Formula  Symmetry  System  Method  Remark  Result  expt.
scheelite-type potassium tetraoxotechnetate(VII)  -  -  rSCAN  -  volume per atom 16.6 Å³/atom  volume 16.99 Å³/atom (diffraction)
tetragonal tantalum monoarsenide  I4<sub>1</sub>md  -2% uniaxial strain along [100]  optPBE-vdW  -  strain energy 3.659 meV/atom; uniaxial normal stress (compression negative) -3.600 GPa  -
orthorhombic Al3 Co1 Ni2  Cmmm  -  DFT (r2SCAN)  -  formation energy from the elements -0.63 eV/atom  -
triclinic C<sub>18</sub>H<sub>8</sub>B<sub>2</sub>N<sub>4</sub>O<sub>4</sub>  P-1  at 3 GPa  rVV10  doubtful  harmonic mean of the directional hole effective masses 0.893 mₑ  -